Simulation summary

Q: What does DFT-HSE06 give for MgRuO4Cl (#12)?
A: The V/N is 18.0 Å^3/atom.

Q: What does vdW-DF3-opt1 give for intermetallic MgZnZr2Rh2 (#74)?
A: The formation energy per atom is -0.53 eV/atom.

Q: What does DFT (LDA) give for Ge5C3 (Cm) (+1% biaxial strain in the (001) plane)?
A: The V/N is 14.0 Å^3/atom.

Task: estimate the HISS result for intermetallic CuRh3 (#139).
Answer: V/N 13.0 Å^3/atom

Task: estimate the MACE-MPA-0 (machine-learned potential) result for intermetallic Ni3In2Sn (#191).
Answer: K0 105 GPa

Q: What does DFT-PBEsol give for intermetallic YCu4Zn2 (#139)?
A: The electrical resistivity at 300 K is 14.2 μΩ-cm.

Task: estimate the DFT-PBEsol result for the potassium lithium cadmium oxide KLiCdO2 (#156).
Answer: K0 64 GPa

Q: What does HISS give for the magnesium vanadium selenide MgV2Se4 (#12) (remark: doubtful: a missing or small moment may come from starting with too little spin, or none)?
A: The computed direct band gap is 0.612 eV.

Q: What does DFT-PBEsol give for ZrSb2 (I4/mcm) (remark: doubtful)?
A: The c-axis Drude plasma frequency is 1.655 eV and the ρλ along the c-axis is 77.36 10⁻¹⁶ Ω m².

Q: What does DFT-PBEsol give for the yttrium aluminum nitride Y6Al2N (#225)?
A: The K0 is 66 GPa.

Task: estimate the rVV10 result for the tin telluride Sn2Te3 (#166).
Answer: density of electronic states g(E) within roughly 0.2 eV on either side of the Fermi level 0.608 states/eV per atom

Q: What does DFT-PBEsol give for the magnesium vanadium oxide Mg3VO4 (#13) (biaxial ε∥ = -3.6%, (100) plane)?
A: The magnetic moment is 0.00 μB per atom.

Q: What does DFT-HSE06 give for Cu (under uniaxial strain of +1% in the [001] direction)?
A: The computed energy band gap is 0.00 eV.
When unstrained Cu (Fm-3m) is measured, the band gap is 0 eV (a metal, no gap).

Task: estimate the DFT-r2SCAN result for the scandium gallium aluminum nitride ScGaAl2N4 (#25).
Answer: formation energy per atom -1.37 eV/atom

Q: What does SG4 give for BaMg5P4 (P-3m1)?
A: The electron effective mass is 0.39 m_0.

Q: What does DFT-PBEsol give for intermetallic WMoIrCo (#47) (biaxial ε∥ = -1.2%, (001) plane)?
A: The density of electronic states g(E) within roughly 0.2 eV on either side of the Fermi level is 0.590 states/eV per atom, the Fermi-surface average of vF is 5.637 10⁵ m/s, the strain energy is 7.081 meV/atom and the mean in-plane stress σ∥ (positive = tensile) is -6.790 GPa.